Crystal; Symmetry; System; Method; Volume [Å³/atom]; experimental value
Bi2 Pb1 Rh3; No. 191; -; r²SCAN; 21.4; -
Br1 I1 Li2; No. 129; -; r²SCAN+D4; 23.9; -
Ca1 Ge3 Te4; No. 160; -; r²SCAN+rVV10; 29.3; -
Hf3 In2 Ru1 Zr3; No. 189; -; r²SCAN; 21.7; -
Be1 Ta1 Tc2; No. 225; -; r²SCAN; 13.9; -
Ag1 Mn1 Sb1; No. 129; -; r²SCAN; 22.8; -
O4 Sr2 Zr1; No. 61; -; r²SCAN; 15.4; -
Ba4 S5 Sn1; No. 139; -; HSE06; 31.4; -
Au2 Nb1 Rb1 S4; No. 23; -; r²SCAN+rVV10; 26.3; -
Li2 Ni2 O5 Ti1; No. 5; -; r²SCAN+U; 8.8; -
Br3 I2 Ta1; No. 59; -; rev-vdW-DF2; 40.3; -
CuH; P63mc; -; r²SCAN; 7.9; volume 8.36 Å³/atom (diffraction)
Ba1 Cl8 Pb3; No. 6; -; r²SCAN+rVV10; 26.6; -
Ga1 Nb1 O6 Pb2; No. 155; without spin polarization; r²SCAN; 12.6; -
K1 P1 Sr1; No. 189; -; r²SCAN+rVV10; 30.9; -
ScPdGe; Pnma; -; r²SCAN; 17.2; -
Sb1 Tl2; No. 189; without spin polarization; r²SCAN; 31.9; -
S1 Se3 W2; No. 187; -; optB86b-vdW; 19.9; -
Al3 Rb1 Te5; No. 8; -; r²SCAN; 35.6; -
Au1 In4 Li1; No. 140; -; r²SCAN; 22.3; -
AuZnAl; F-43m; -; r²SCAN; 18.1; -
In1 Pt4 Si1 Zn1; No. 123; -; r²SCAN; 15.7; -
B2 C2 Nb2 O11; No. 8; -; r²SCAN+rVV10; 17.3; -
I4 Si1 Sr4; No. 12; without spin polarization; r²SCAN+rVV10; 40.1; -
Mg2Pt4Si; P4/mmm; -; r²SCAN; 15.5; -
Cl7 Ge2 I1; No. 8; -; rev-vdW-DF2; 31.6; -
Ca5Zn4Ga; P4/mmm; -; r²SCAN; 24.4; -
Al6 Ca3 Cd1 O12; No. 160; -; r²SCAN; 15.9; -
CsCl-type ThBi; -; -; r²SCAN+rVV10; 30.4; -
Na6 Te5; No. 44; -; r²SCAN; 32.0; -
Ag2Te3; C2; -; r²SCAN+rVV10; 28.2; -
Br2 K1 Li1; No. 166; -; r²SCAN+rVV10; 27.0; -